Computed values

[HSE06] thortveitite-type zinc pyrovanadate, -1.5% biaxial strain in the (001) plane: longest Zn–X distance (X = first-shell neighbor) = 2.463 Å
[HSE06] LaCoH5 [Immm], at 8 GPa (remark: doubtful: the k-mesh, or the interpolation on it, may be too coarse): N(E) within ~0.2 eV of E_F = 0.051 states/eV per atom
[RS-DDH] P4SO6 [P2_1/c], at 1 GPa: calculated E_gap = 5.47 eV
[SevenNet-l3i5 (machine-learned potential)] Cs5AuO2Te [P4/mmm], -0.75% uniaxial strain along [001]: energy relative to the unstrained structure = 0.203 meV/atom, uniaxial normal stress (compression negative) = -0.221 GPa
[PET-OMat-S (machine-learned potential)] ordered CdSe0.5Te0.5 [R3m]: modulus of rigidity (Hill average) = 14.18 GPa, E_Hill = 37.89 GPa, elastic constant C11 = 61.04 GPa, elastic constant C12 = 28.42 GPa, elastic constant C13 = 25.52 GPa, elastic constant C33 = 65.99 GPa
[PBEsol] PtIrNi2Al4 [Amm2]: atomic volume = 12.8 Å³ per atom
[PET-OMat-S (machine-learned potential)] Fe2Ni3Pd4 [C2/m]: bulk modulus B_0 = 128 GPa
[OFR2] Bi2SnTeSe4 [P1] (remark: doubtful: it includes the strain energy of another functional's geometry): E_form = -0.20 eV atom⁻¹
[optB88-vdW] C13H16Ru [P-1]: atomic volume = 8.3 Å³ per atom; vs expt.: volume = 8.54 Å³/atom (100 K, diffraction)
[r2SCAN] Mg2GeSiO6 [Cc], +1.2% uniaxial strain along [001]: calculated lowest direct bandgap = 4.200 eV
[PBEsol] Ti4CoAg3 [P4/mmm] (remark: doubtful: it relaxed to a cell whose proportions differ from the given one's by over 8%): E_form = -0.06 eV atom⁻¹
[MACE-MPA-0 (machine-learned potential)] IrAuCd2In2 [P4/mmm]: E_form = -0.11 eV atom⁻¹
[r2SCAN] lithium hexafluoromolybdate(IV) (Li2MoF6) [P312], -1.5% biaxial strain in the (0001) plane: net magnetic moment μ = 0.22 μ_B/atom
[LDA] GeBi2Sb2S7 [P-3m1]: elastic constant C44 = 37.60 GPa, Poisson's ratio (Hill) = 0.227
[HSE06] BaAu3Cu2 [P6/mmm], on the lattice of BaPt3Cu2: bulk modulus B_0 = 141 GPa
[PET-OMat-S (machine-learned potential)] Ni2SnSb [P-6m2]: lowest ω_opt(Γ) (< 0 if imaginary) = 129.9 cm⁻¹
[HSE06] InBN2 [R3m]: density ρ = 6.112 g cm⁻³, average nearest-neighbor distance = 1.699 Å, unit-cell parameter a = 3.062 Å, unit cell dimension c = 15.42 Å, average nearest-neighbor distance at the 4-coordinate In site = 2.069 Å
[rVV10] carbon ditelluride (CTe2) [P4_2/mnm], at 2 GPa (remark: doubtful): hole effective mass (harmonic mean over directions) = 0.381 mₑ
[LAK] Li2CuIn [F-43m], on the lattice of Li2AgIn: calculated E_gap = 0.00 eV
[HSE06] In5BP4Sb2 [Pm]: calculated lowest direct bandgap = 0.527 eV
[r²SCAN+D3(BJ)] In4S2Se3Te [Pm]: unit-cell parameter a = 6.965 Å, lattice parameter b = 3.943 Å, unit cell dimension c = 9.697 Å, density ρ = 5.540 g cm⁻³, average nearest-neighbor distance = 2.580 Å, angle β between the conventional lattice vectors a and c = 92.02 deg
[PBEsol] Cr8Co [I4/mmm], +1.2% uniaxial strain along [100]: unit cell dimension c = 2.811 Å, density ρ = 7.849 g cm⁻³, average nearest-neighbor distance = 2.421 Å, shortest Cr nearest-neighbour distance = 2.403 Å, longest Cr–X distance (X = first-shell neighbor) = 2.457 Å, ⟨ε_⊥⟩ = -0.334 %
[HSE06+D3] ordered GaTe0.5Se0.5 [P-3m1], at 4 GPa: unit-cell parameter a = 3.830 Å, unit cell dimension c = 31.30 Å, density ρ = 5.781 g cm⁻³, average nearest-neighbor distance = 2.465 Å, shortest Se nearest-neighbour distance = 2.464 Å, longest Se–X distance (X = first-shell neighbor) = 2.466 Å
[MACE-MPA-0 (machine-learned potential)] SrRhCuGe2 [I-4m2]: modulus of rigidity (Hill average) = 32.91 GPa, E_Hill = 84.97 GPa, elastic constant C11 = 122.6 GPa, elastic constant C12 = 32.22 GPa, elastic constant C13 = 54.31 GPa, elastic constant C33 = 85.08 GPa